First-principles data

| Crystal | Symmetry | System | Functional | Result | measured |
|---|---|---|---|---|---|
| Mg3HfIn4 | C2/m | - | PBEsol | a 6.310 angstrom; unit-cell parameter b 6.297 angstrom; c-axis lattice parameter 9.240 angstrom | - |
| RbScHgF6 | P312 | O substituting for F, 5.56% O | LDA | M_tot per cell 1 μ_B; maximum site-projected spin moment 0.863 μ_B | - |
| tin zirconium sulfide SnZrS3 | Pnma | - | PBEsol | computed bandgap 0.72 eV | band gap 1.16 eV (powder, optical measurement) |
| LaZn2In | Pmma | (001) surface, 23.0 Å film | r2SCAN+SOC | mean density of states in a window of roughly ±0.2 eV centred on E_F 0.417 states/eV per atom | - |